Computed values

| Formula | Space group | System | Functional | Remark | Result | measured |
|---|---|---|---|---|---|---|
| TaNi3AlGa | Pmmm | 2 + 2 superlattice | r²SCAN | - | near-Fermi-level density of states (DOS, window half-width ≈ 0.4 eV) 0.643 states/eV per atom | - |
| bcc chromium | - | - | r²SCAN | - | near-Fermi-level density of states (DOS, window half-width ≈ 0.4 eV) 0.680 states/eV per atom | - |
| Hf2O | P-3m1 | - | BEEF-vdW | - | near-Fermi-level density of states (DOS, window half-width ≈ 0.4 eV) 0.256 states/eV per atom | - |
| orthorhombic sodium iron trifluoride | Cmcm, #63 | - | WC | - | near-Fermi-level density of states (DOS, window half-width ≈ 0.4 eV) 0.528 states/eV per atom; spin polarisation in the vicinity of the Fermi level -100 %; maximum spin magnetic moment on a single atom 3.647 μB | NaFeF3 (Pnma): ordered moment = 4.25 μB (for Fe, at 2 K, by neutron diffraction, on a powder) |
| ZnCdS2 | P4/mmm | 1 + 1 superlattice | TPSS | - | near-Fermi-level density of states (DOS, window half-width ≈ 0.4 eV) 0.203 states/eV per atom | - |
| orthorhombic YCoFeSiGe | Pmn2_1, #31 | 2/2 superlattice | PBEsol | - | near-Fermi-level density of states (DOS, window half-width ≈ 0.4 eV) 0.664 states/eV per atom | - |
| C15 NbCo2 | Fd-3m, #227 | - | AM05 | - | near-Fermi-level density of states (DOS, window half-width ≈ 0.4 eV) 1.546 states/eV per atom | - |
| Ga2SbAs | P3m1 | 1 + 1 superlattice | HSE06 | - | near-Fermi-level density of states (DOS, window half-width ≈ 0.4 eV) 0.022 states/eV per atom | - |
| orthorhombic Cr2Ru5Rh5 | Pmmm, #47 | 1/1 superlattice | PBEsol | - | near-Fermi-level density of states (DOS, window half-width ≈ 0.4 eV) 1.128 states/eV per atom | - |
| tetragonal Zr4Ta2BiSb | P4/mmm, #123 | 1/1 superlattice | WC | - | near-Fermi-level density of states (DOS, window half-width ≈ 0.4 eV) 0.716 states/eV per atom | - |
| Ti3Nb | Pmmn | - | r²SCAN | - | near-Fermi-level density of states (DOS, window half-width ≈ 0.4 eV) 1.245 states/eV per atom | - |
| L11 PtCu | - | - | r²SCAN | - | near-Fermi-level density of states (DOS, window half-width ≈ 0.4 eV) 0.472 states/eV per atom | - |
| D022 niobium trialuminide | I4/mmm, #139 | - | PBEsol | - | near-Fermi-level density of states (DOS, window half-width ≈ 0.4 eV) 0.177 states/eV per atom | - |
| tetragonal AgAu | P4/mmm, #123 | 3/3 superlattice | SG4 | - | near-Fermi-level density of states (DOS, window half-width ≈ 0.4 eV) 0.283 states/eV per atom | - |
| tetragonal ZrNbAl | P4/nmm, #129 | - | r²SCAN | - | near-Fermi-level density of states (DOS, window half-width ≈ 0.4 eV) 0.822 states/eV per atom | - |
| orthorhombic Mn2FeNi | Cmmm, #65 | - | rev-vdW-DF2 | doubtful | near-Fermi-level density of states (DOS, window half-width ≈ 0.4 eV) 1.388 states/eV per atom; spin polarisation in the vicinity of the Fermi level 21.25 %; maximum spin magnetic moment on a single atom 1.088 μB | - |
| tetragonal FeRhPt | I4mm, #107 | - | r²SCAN | not the ground state | near-Fermi-level density of states (DOS, window half-width ≈ 0.4 eV) 0.798 states/eV per atom; spin polarisation in the vicinity of the Fermi level -10.20 %; maximum spin magnetic moment on a single atom 3.336 μB | - |
| cubic Li2YAg | F-43m, #216 | - | r2SCAN-L | - | near-Fermi-level density of states (DOS, window half-width ≈ 0.4 eV) 0.928 states/eV per atom | - |
| orthorhombic InBAl4P2Sb4 | Pmm2, #25 | 2/2 superlattice | PBEsol | - | near-Fermi-level density of states (DOS, window half-width ≈ 0.4 eV) 0.102 states/eV per atom | - |
| L21 TaNi2Al | - | - | PBEsol | - | near-Fermi-level density of states (DOS, window half-width ≈ 0.4 eV) 0.618 states/eV per atom; modulus of rigidity (Hill average) 60.18 GPa; polycrystalline Young's modulus (Hill) 164.8 GPa; elastic modulus C11 251.6 GPa; elastic modulus C12 189.3 GPa; elastic modulus C44 93.35 GPa | - |
| PtPdNiGa | Pmmm | - | r²SCAN | - | near-Fermi-level density of states (DOS, window half-width ≈ 0.4 eV) 0.622 states/eV per atom; spin polarisation in the vicinity of the Fermi level -53.43 %; maximum spin magnetic moment on a single atom 0.688 μB | - |
| rhombohedral Mg2CoZn3 | R-3m, #166 | - | BLYP | - | near-Fermi-level density of states (DOS, window half-width ≈ 0.4 eV) 0.463 states/eV per atom | - |
| HfZrTi2Te8 | P2/m | 1 + 1 superlattice | HSE06+D3(BJ) | - | near-Fermi-level density of states (DOS, window half-width ≈ 0.4 eV) 0.249 states/eV per atom | - |
| MoPt2-type VPt2 | Immm | - | PBEsol | - | near-Fermi-level density of states (DOS, window half-width ≈ 0.4 eV) 0.709 states/eV per atom; modulus of rigidity (Hill average) 133.1 GPa; polycrystalline Young's modulus (Hill) 344.6 GPa; Poisson's ratio from the Hill-averaged bulk and shear moduli 0.294; polycrystalline longitudinal sound velocity 5.147 km s⁻¹; transverse elastic wave velocity in the polycrystal 2.780 km s⁻¹ | - |